DFT results

## MgNb$_2$Rh$_3$ (P4/mmm, no. 123)
HISS results
remark: without LO-TO splitting
ω$_{max}$(Γ): 308 cm^-1

## ScNb$_2$Al$_4$ (I4/mmm, no. 139)
PBEsol results
remark: without LO-TO splitting
ω$_{max}$(Γ): 409 cm^-1

## IrSb$_2$ (Fm$\bar{3}$m, no. 225)
PBEsol results
remark: without LO-TO splitting
ω$_{max}$(Γ): 160 cm^-1

## ZrTe (P63mc)
PBEsol results
remark: without LO-TO splitting
ω$_{max}$(Γ): 256 cm^-1

## NH$_4$At (Imm2, no. 44)
r²SCAN+D3(BJ) results
remark: without LO-TO splitting
ω$_{max}$(Γ): 3418 cm^-1

## YAsV$_2$O$_8$ (I$\bar{4}$m2, no. 119)
vdW-DF3-opt2 results
remark: without LO-TO splitting
ω$_{max}$(Γ): 908 cm^-1

## lanthanum sesquioxide (Pnma, no. 62)
PBEsol results
remark: without LO-TO splitting
ω$_{max}$(Γ): 529 cm^-1
measured: La2O3 (P-3m1): highest zone-centre phonon = 408 cm⁻¹ (single crystal, Raman spectroscopy)

## HfTiCu (P4/mmm, no. 123)
PET-OMat-S (machine-learned potential) results
remark: without LO-TO splitting
ω$_{max}$(Γ): 252 cm^-1

## GaCl$_2$I (C2/m, no. 12)
LDA results
remark: without LO-TO splitting
ω$_{max}$(Γ): 412 cm^-1

## CuAl2-type In$_2$Cu, strained +4.5% in shear between [001] and [100]
r²SCAN results
remark: without LO-TO splitting
ω$_{max}$(Γ): 167 cm^-1

## CaSr$_2$Br$_6$ (R$\bar{3}$m, no. 166)
r²SCAN+rVV10 results
remark: without LO-TO splitting
ω$_{max}$(Γ): 215 cm^-1

## B4NP3 (P3m1)
GFN1-xTB (tight binding) results
remark: without LO-TO splitting
ω$_{max}$(Γ): 917 cm^-1

## Fr$_2$MoCuI$_6$ (Fm$\bar{3}$m, no. 225)
BEEF-vdW results
remark: not the ground state; without LO-TO splitting
ω$_{max}$(Γ): 147 cm^-1

## ordered Be$_2$Ge$_{0.5}$Sn$_{0.5}$ (R$\bar{3}$m, no. 166)
PET-OMAD-S (machine-learned potential) results
remark: without LO-TO splitting
ω$_{max}$(Γ): 491 cm^-1

## TiIrRhPt (Pmmm)
HSE06 results
remark: without LO-TO splitting
ω$_{max}$(Γ): 237 cm^-1

## 3R-molybdenum(IV) selenide (R3m, no. 160), uniaxial [1$\bar{1}$00] strain of +1.5%, laterally clamped
PET-MAD-S 1.6+D3(BJ) (machine-learned potential) results
remark: without LO-TO splitting
ω$_{max}$(Γ): 352 cm^-1
measured: MoSe2 (2H, P63/mmc): highest zone-centre phonon = 353 cm⁻¹ (few layers, film, 2 layers, 300 K, confocal Raman)